Task: estimate the GW (G₀W₀@r²SCAN) result for trigonal AlSiCN (P3m1) (start: r²SCAN).
Answer: theoretical VBM–CBM gap 4.93 eV

Q: What does DFT-r2SCAN give for orthorhombic PbTm2S4 (Pnma)?
A: The mean atomic volume is 23.8 A^3/atom.

Task: estimate the DFT-r2SCAN result for orthorhombic Sr2Au3Cd5 (Cmc21).
Answer: elastic shear modulus 16 GPa and elastic modulus 44 GPa

Task: estimate the r²SCAN+rVV10 result for tetragonal NaMg4P3 (P4/mmm).
Answer: density 1.98 g/cm^3, energy relative to competing phases 124 meV atom⁻¹ and cohesive energy Ec 3.05 eV/atom

Task: estimate the DFT-r2SCAN result for Sr9Sn3N2 (P-3m1).
Answer: total magnetic moment per atom 0.06 μB per atom

Task: estimate the r²SCAN+rVV10 result for orthorhombic CeNiSi2 (Cmcm).
Answer: total magnetic moment per atom 0.00 μB per atom

Task: estimate the an estimate of Ce³⁺'s light (PBEsol ΔSCF and a learned potential's force constants, scaled to measurement) result for pyrochlore Y2Hf2O7 (Fd-3m).
Answer: est. Ce(III) 5d-to-4f transition energy in emission 3.28 eV

Task: estimate the the study of adsorption in HSE06 (starting from r²SCAN's structures) result for the (010) surface of BaInAlTe4 (I222) (slab: large).
Answer: HSE06 adsorption energy of H 1.34 eV